## tetragonal AgRhSr<sub>2</sub>N (P4/mmm)
DFT-PBEsol results
density of states within about 0.4 eV of the Fermi energy: 0.391 states/eV per atom
G<sub>H</sub>: 37.08 GPa
Young's modulus E in the Hill approximation: 94.81 GPa
C<sub>11</sub>: 113.3 GPa
C<sub>12</sub>: 21.12 GPa
C<sub>13</sub>: 36.07 GPa

## rhombohedral Sn<sub>2</sub>RbCsO<sub>3</sub> (R-3m), neutral Sn vacancy defect (VSn), 28-atom cell
DFT-r2SCAN results
average outward displacement of the defect's nearest neighbors: 0.281 Å
maximum atomic displacement in the host lattice: 0.369 Å

## Sr4Sb2N (I4/mmm)
SCAN+rVV10 results
remark: doubtful: it includes the strain energy of another functional's geometry
heat of formation: -1.06 eV per atom

## tetragonal ordered InP<sub>0.2</sub>As<sub>0.8</sub>(100) slab (I4/mmm), 4.0 Å film
DFT-r2SCAN results
mean distance to the closest neighbouring atom: 2.599 Å
geometric slab thickness excluding atomic radii: 2.535 Å
minimum interatomic distance: 2.526 Å

## beta-indium(II) selenide, Te substitutional on In (TeIn), 1 in 16
HLE17 results
theoretical largest gap near E<sub>F</sub>: 0.720 eV
theoretical highest occupied to lowest unoccupied eigenvalue gap: 0.720 eV
experimental value: undoped InSe (P63/mmc): band gap 1.34 eV (single crystal, 17 K, optical absorption edge)

## orthorhombic CrV<sub>2</sub>Ti<sub>2</sub> (Fmmm)
DFT-r2SCAN results
lattice parameter a: 4.356 Å
b-axis lattice constant: 4.354 Å
lattice constant c: 15.16 Å
density: 5.767 g/cm³
mean distance to the closest neighbouring atom: 2.547 Å
mean interatomic distance between chromium and its 8 nearest neighbouring atoms: 2.613 Å

## Ru3CoNi2 (Cm), (010) surface, 3.9 Å film
DFT-PBEsol results
density of states within about 0.2 eV of the Fermi energy: 1.436 states/eV per atom
spin polarisation in the vicinity of the Fermi level: -6.06 %
largest on-site spin moment: 1.800 Bohr magnetons

## orthorhombic WO<sub>3</sub> (tungstia) (P2<sub>1</sub>2<sub>1</sub>2<sub>1</sub>)
DFT-PBEsol results
lattice parameter a: 5.296 Å
b-axis lattice constant: 5.346 Å
lattice constant c: 7.708 Å